DFT-PBEsol gives filled skutterudite Pt₄SrGe₁₂ a full-QHA α_V/3 at 300 K (PBEsol) of 9.9 10⁻⁶/K and a fraction of the positive contribution to thermal expansion canceled by modes with negative Grüneisen parameters at 300 K (PBEsol) of 8 %.
PBEsol, fully quasi-harmonic gives Th₂Ge [I4/mcm, #140] a full-QHA α_V/3 at 300 K (PBEsol) of 7.8 10⁻⁶/K.
DFT-PBEsol gives ZnNbSb [P4/nmm, #129] a full-QHA α_V/3 at 300 K (PBEsol) of 12.1 10⁻⁶/K and a fraction of the positive contribution to thermal expansion canceled by modes with negative Grüneisen parameters at 300 K (PBEsol) of 0.0 %.
PBEsol, fully quasi-harmonic predicts that InGe₃Si₆ [I-4m2, #119] has a full-QHA α_V/3 at 300 K (PBEsol) of 3.0 10⁻⁶/K.
DFT-PBEsol gives Y3Ru [Pnma] a full-QHA α_V/3 at 300 K (PBEsol) of 9.9 10⁻⁶/K and a magnitude ratio of negative to positive mode contributions to the CTE at 300 K (PBEsol) of 0.0 %.
PBEsol, fully quasi-harmonic gives ω-zirconium [P6/mmm, #191] a full-QHA α_V/3 at 300 K (PBEsol) of 7.4 10⁻⁶/K. In experiments on Zr (P63/mmc), the linear thermal expansion coefficient is 5.7 10⁻⁶/K (polycrystal, 298 K, CRC Handbook value).
DFT-PBEsol gives Al₅Ni₃Mo₄B₄ [Pmmm, #47] a full-QHA α_V/3 at 300 K (PBEsol) of 9.3 10⁻⁶/K and a fraction of the positive contribution to thermal expansion canceled by modes with negative Grüneisen parameters at 300 K (PBEsol) of 0.0 %.
PBEsol, fully quasi-harmonic predicts that rocksalt nickel monohydride has a full-QHA α_V/3 at 300 K (PBEsol) of 20.1 10⁻⁶/K.
DFT-PBEsol gives Sr₃Ba [Pm-3m, #221] a full-QHA α_V/3 at 300 K (PBEsol) of 21.7 10⁻⁶/K and a magnitude ratio of negative to positive mode contributions to the CTE at 300 K (PBEsol) of 1 %.
PBEsol, fully quasi-harmonic predicts that TcLaSi₃ [I4mm, #107] has a full-QHA α_V/3 at 300 K (PBEsol) of 8.9 10⁻⁶/K.
PBEsol, fully quasi-harmonic predicts that Os₂PrB₂ [Fddd, #70] has a full-QHA α_V/3 at 300 K (PBEsol) of 4.5 10⁻⁶/K.
DFT-PBEsol gives BiTl₃Hg [R3m, #160] a full-QHA α_V/3 at 300 K (PBEsol) of 50.2 10⁻⁶/K, a magnitude ratio of negative to positive mode contributions to the CTE at 300 K (PBEsol) of 0.0 % and a PBEsol adiabatic pressure derivative of temperature (∂T/∂p)_S at 300 K of 19.9 K/GPa.
PBEsol, fully quasi-harmonic gives TcMoZr₈ [P4/m, #83] a full-QHA α_V/3 at 300 K (PBEsol) of 7.2 10⁻⁶/K.
PBEsol, fully quasi-harmonic predicts that Zn₇Ag [Fm-3m, #225] has a full-QHA α_V/3 at 300 K (PBEsol) of 34.3 10⁻⁶/K.
PBEsol, fully quasi-harmonic predicts that Li2PrIBr2 [R3m] has a full-QHA α_V/3 at 300 K (PBEsol) of 42.3 10⁻⁶/K.
DFT-PBEsol gives PbNiLi₂ [F-43m, #216] a full-QHA α_V/3 at 300 K (PBEsol) of 24.1 10⁻⁶/K, a magnitude ratio of negative to positive mode contributions to the CTE at 300 K (PBEsol) of 0.0 % and a PBEsol-calculated average linear TEC mismatch with a 21 × 10⁻⁶ K⁻¹ target at T = 300 K of 0.5 10⁻⁶/K.
PBEsol, fully quasi-harmonic predicts that titanium diphosphide (TiP₂) [P4/nmm, #129] has a full-QHA α_V/3 at 300 K (PBEsol) of 10.5 10⁻⁶/K.
DFT-PBEsol predicts that Ga₃Ni₅ [Cmmm, #65] has a full-QHA α_V/3 at 300 K (PBEsol) of 13.6 10⁻⁶/K, a magnitude ratio of negative to positive mode contributions to the CTE at 300 K (PBEsol) of 0.0 % and a PBEsol Bα² (bulk modulus B at 0 K, mean linear CTE α at 300 K) of 29.6 J/(m³ K²).
PBEsol, fully quasi-harmonic gives rocksalt lanthanum monoantimonide [Fm-3m, #225] a full-QHA α_V/3 at 300 K (PBEsol) of 10.3 10⁻⁶/K.
PBEsol, fully quasi-harmonic predicts that LaK₂ClF₄ [P4/mmm, #123] has a full-QHA α_V/3 at 300 K (PBEsol) of 40.5 10⁻⁶/K.
DFT-PBEsol gives LuCoC2 [Amm2] a full-QHA α_V/3 at 300 K (PBEsol) of 7.5 10⁻⁶/K and a magnitude ratio of negative to positive mode contributions to the CTE at 300 K (PBEsol) of 0.0 %.
DFT-PBEsol gives RuThBN [P4/nmm, #129] a full-QHA α_V/3 at 300 K (PBEsol) of 6.4 10⁻⁶/K, a magnitude ratio of negative to positive mode contributions to the CTE at 300 K (PBEsol) of 1 % and a magnitude of the average linear CTE at 300 K from PBEsol of 6.2 10⁻⁶/K.
PBEsol, fully quasi-harmonic predicts that Os₂Pa [I-42d, #122] has a full-QHA α_V/3 at 300 K (PBEsol) of 7.8 10⁻⁶/K.
DFT-PBEsol gives Ga₄HoNa [P-6m2, #187] a full-QHA α_V/3 at 300 K (PBEsol) of 19.9 10⁻⁶/K.